Computed values

| Formula | Space group | System | Theory | Remark | Result | measured |
|---|---|---|---|---|---|---|
| HfZrSe2Te2 | P-3m1 | -1.5% biaxial strain in the (0001) plane | rSCAN | - | electronic density of states near the Fermi level (within about 0.2 eV) 0.221 states/eV per atom | - |
| rock salt MgS | Fm-3m, cubic | +3% isotropic strain within the (001) plane | DFT (r2SCAN) | - | calculated band gap E<sub>g</sub> 3.2 eV | - |
| CoNi<sub>2</sub>Sn<sub>6</sub> | I4/mmm, tetragonal | - | PW91 | - | calculated band gap E<sub>g</sub> 0.0 eV | - |
| ordered Ta<sub>0.5</sub>Nb<sub>0.5</sub>SeSI<sub>2</sub> | - | two-dimensional (2D) nanosheet, uniaxial strain ε<sub>yy</sub> = +1.5%, y in-plane and ⊥ shortest lattice vector | DFT (PBEsol) | - | ionisation energy 5.1 eV | - |
| WRuO4 | Cmmm | +1.2% biaxial strain in the (001) plane | DFT (PBE) | - | electronic density of states near the Fermi level (within about 0.2 eV) 0.455 states/eV per atom; energy difference ΔE with respect to the unstrained lattice 3.704 meV per atom; mean in-plane normal stress in the tension-positive convention 5.110 GPa | - |
| ordered PbS<sub>0.5</sub>Se<sub>0.5</sub> | Fd-3m, cubic | - | GLLB-SC | - | directional harmonic mean hole mass ⟨1/m<sub>h</sub>*⟩⁻¹ 0.141 m_e | - |
| As<sub>2</sub>Se<sub>3</sub> | C2/m, monoclinic | +2% isotropic strain within the (100) plane | PBE+D3(BJ) | - | average volume per atom 24 Å^3/atom | unstrained As2Se3 (C2/m): volume = 23.13 Å³/atom (diffraction) |
| Se | Pbam, orthorhombic | - | DFT-LDA | doubtful | electronic density of states near the Fermi level (within about 0.2 eV) 0.521 states/eV per atom; mean carrier speed at the Fermi energy 8.384 10⁵ m/s | - |
| beta-quartz SiO<sub>2</sub> | - | - | HSE06@PBE | - | calculated band gap E<sub>g</sub> 7.5 eV | SiO2 (phase not stated): band gap = 9.0 eV (300 K) |
| Bi<sub>2</sub>Te<sub>3</sub> | - | two-dimensional (2D) nanosheet | hybrid DFT (HSE06) | - | E<sub>vac</sub> − E<sub>CBM</sub> 4.4 eV | - |
| In<sub>2</sub>GaAl<sub>3</sub>N<sub>6</sub> | P3m1, trigonal | - | DFT-LDA | - | compression modulus 238 GPa | - |
| BaSrZrTiO6 | Pmm2 | - | SevenNet-l3i5 (machine-learned potential) | - | ΔE<sub>f</sub> -3.2 eV per atom | - |
| β-SrSi<sub>2</sub> | I4<sub>1</sub>/amd, tetragonal | - | DFT (r2SCAN) | - | lattice constant a 4.447 Å; lattice parameter c 13.82 Å; density ρ 3.495 g/cm³; avg. NN distance r<sub>NN</sub> 2.610 Å; shortest Si–neighbor distance in the first coordination shell 2.318 Å; longest Si–X distance (X = first-shell neighbor) 2.497 Å | a = 4.438, c = 13.83 Å (α-ThSi2 type, high-pressure high-temperature synthesised form, X-ray diffraction), density = 3.51 g/cm³ (α-ThSi2 type, high-pressure high-temperature synthesised form, X-ray diffraction) |
| Ru<sub>3</sub>Co | Imm2, orthorhombic | +1.5% [010] uniaxial strain | DFT-LDA | - | magnetic moment per atom 0.0 μB/atom | - |
| HfWN<sub>2</sub> | P-6m2, hexagonal | -1.2% [0001] uniaxial strain | DFT (PBEsol) | - | electronic density of states near the Fermi level (within about 0.2 eV) 0.182 states/eV per atom; mean carrier speed at the Fermi energy 2.715 10⁵ m/s; energy difference ΔE with respect to the unstrained lattice 3.069 meV per atom; uniaxial stress (tension positive) -7.209 GPa | - |
| TlGa<sub>2</sub>P<sub>3</sub> | I-4m2, tetragonal | - | DFT (PBE) | - | lowest optical phonon frequency at Γ (imaginary shown as negative) 51.20 cm^-1 | - |
| HfPtSe<sub>4</sub> | C2/m, monoclinic | - | DFT (r2SCAN) | doubtful | electronic density of states near the Fermi level (within about 0.2 eV) 0.066 states/eV per atom | - |
| Cr<sub>3</sub>NbN<sub>4</sub> | P4/mmm, tetragonal | - | revPBE | - | electronic density of states near the Fermi level (within about 0.2 eV) 0.401 states/eV per atom; spin polarisation near the Fermi level 24.96 %; largest on-site spin moment 2.733 μB | - |
| BiInO<sub>3</sub> | Pnma, orthorhombic | +3% isotropic strain within the (001) plane | HSE06@PBE | - | calculated direct gap E<sub>g</sub>,dir 3.459 eV | - |
| PaOBr<sub>3</sub> | C2/m, monoclinic | - | r2SCAN+D3(BJ) | doubtful | directional harmonic mean hole mass ⟨1/m<sub>h</sub>*⟩⁻¹ 2.185 m_e | - |
| BaSrMn2O6 | Fm-3m | - | DFT (PBEsol) | not the ground state | average volume per atom 11 Å^3/atom | - |
| Cd<sub>3</sub>STe<sub>2</sub> | Cm, monoclinic | under biaxial strain of +2.4% in the (001) plane, other dimensions fixed | DFT (PBE) | doubtful: the gap is so narrow that the bands may be inverted | electron effective mass m* 0.04 m_e | - |
| Co<sub>3</sub>PdPt<sub>3</sub> | R3, rhombohedral | - | revPBE | - | electronic density of states near the Fermi level (within about 0.2 eV) 1.051 states/eV per atom; spin polarisation near the Fermi level -65.40 %; largest on-site spin moment 1.962 μB | - |
| InScO<sub>3</sub> | Pm-3m, cubic | - | revTPSS | - | average volume per atom 13 Å^3/atom | - |